DFT results

ordered Si0.5Ge0.5 (Pmma, orthorhombic) was studied in WC (remark: without LO-TO splitting), where its highest phonon wavenumber at q = 0 (without LO–TO splitting) equals 486 cm-1. As measured, Si0.5Ge0.5 (diamond-type random alloy, Fd-3m) has a highest zone-centre phonon of 490 cm⁻¹ (film, 300 K, Raman scattering).
Within DFT-PBE, WTa3O8 (Pmmm) is found to have a first-shell Ta bond distance (max.) of 2.082 angstrom.
Within DFT-r2SCAN, HfZrW2Mo2 (Imm2, orthorhombic) (under 9 GPa) is found to have a density of states N(E) averaged over approximately E_F ± 0.2 eV of 0.438 states/eV per atom.
Within DFT-PBE, Pb2PtMoH12 (C2/m, monoclinic) is found to have a ΔH_f of 0.32 eV per atom.